DFT results

PET-OMat-S (machine-learned potential) run on PtPdV [Fmm2] finished: formation energy = -0.4 eV/atom
HSE06 run on Cd3ZnSeTe3 [Amm2] finished: density = 5.600 g/cm³, mean distance to the nearest neighbour = 2.667 Å, lattice constant a = 4.484 Å, lattice constant b = 8.986 Å, lattice constant c = 12.72 Å, mean distance from the Zn site to its 4 nearest neighbours = 2.670 Å
HSE06 run on AuLaO2 [Pnnm], biaxially strained by +1% in the (010) plane finished: theoretical smallest direct gap = 3.454 eV, energy relative to the unstrained cell = 1.450 meV/atom, mean in-plane stress, positive in tension = 1.555 GPa
PET-MAD-S 1.6+D3(BJ) (machine-learned potential) run on fcc Rn, input structure in space group R-3m finished: volume = 67 Å³/atom
r2SCAN run on InPt2 [I4/mmm], under 15 GPa finished: density = 17.86 g/cm³, mean distance to the nearest neighbour = 2.747 Å, shortest distance from Pt to another atom = 2.747 Å
r2SCAN run on Li2Se2SbPS2 [Pm], on the lattice of Li2Se2AsPS2 finished: theoretical band gap = 0.0 eV
PBEsol run on PdPt2AgO6 [Cmmm] finished: volume = 12 Å³/atom
r2SCAN+D4 run on B1 cadmium monoxide, biaxially strained by +1.6% in the (001) plane finished: theoretical band gap = 0.0 eV; vs experimental value: unstrained CdO (Fm-3m): band gap 0.8 eV